[HSEsol] trigonal Mg2ZnP2 in P3m1, #156: magnetic moment = 0.00 μB/atom
[HSEsol] rhombohedral cadmium aluminum selenide in R-3m, #166: theoretical band gap Eg = 1.49 eV [experiment: CdAl2Se4 (I-4): band gap = 3.08 eV (13 K, optical energy gap)]
[DFT (PBE)] hexagonal Na2CrO2F in P6_3mc, #186: density ρ = 3.74 g/cc, energy relative to competing phases = 48 meV atom⁻¹, cohesion energy = 4.41 eV per atom
[DFT (r2SCAN)] tetragonal TaFe3 in P4/mmm, #123: largest local moment = 2.28 Bohr magnetons, magnetization = 1.13 T, magnitude of the spin polarization at the Fermi level = 81 %, lowest energy among non-FM spin configurations, referenced to FM = 30 meV per magnetic atom
[r2SCAN+U] orthorhombic Tl7Ni2F11 in Cmmm, #65: atomic volume = 18.4 Å³/atom
[r2SCAN+rVV10] rhombohedral MgNiSb in R-3m, #166: magnetic moment = 0.00 μB/atom
[r2SCAN+rVV10] trigonal Sc3SBr7 in P3m1, #156: density ρ = 3.90 g/cc, energy relative to competing phases = 23 meV atom⁻¹, cohesion energy = 4.34 eV per atom
[r2SCAN+U+rVV10] tetragonal Mn3Si4O12 in P4/nbm, #125: formation enthalpy = -2.67 eV per atom
[r2SCAN+U] trigonal MnPdF6 in P-31c, #163: theoretical band gap Eg = 0.89 eV
[DFT (r2SCAN)] Sr2BiCoO6 in P-1: largest local moment = 0.10 Bohr magnetons, magnetization = 0.00 T, lowest energy among non-FM spin configurations, referenced to FM = -107 meV per magnetic atom
[DD-r2SCANH with spin-orbit coupling] monoclinic KSbS2 in C2/c, #15: theoretical band gap Eg = 2.76 eV [experiment: band gap = 1.67 eV (polycrystal, 300 K, database entry flagged as not calculated)]
[DFT (r2SCAN)] orthorhombic Sm3Lu3MoTe2 in Pnma, #62 (remark: 4f moments left out; the magnetic order is undecided): largest local moment = 0.06 Bohr magnetons, magnetization = 0.02 T, magnitude of the spin polarization at the Fermi level = 15 %, lowest energy among non-FM spin configurations, referenced to FM = 1 meV per magnetic atom
[r2SCAN+rVV10] K2Ba2OTe2 in I4/mmm: atomic volume = 33.4 Å³/atom
[DFT (r2SCAN)] orthorhombic YOsSi in Pnma, #62: atomic volume = 17.9 Å³/atom
[r2SCAN+U+rVV10] NiScO3 in R3: atomic volume = 10.1 Å³/atom
[DFT (PBE)] cubic Cs2TlBiF6 in Fm-3m, #225: density ρ = 5.31 g/cc, energy relative to competing phases = -23 meV atom⁻¹, cohesion energy = 3.74 eV per atom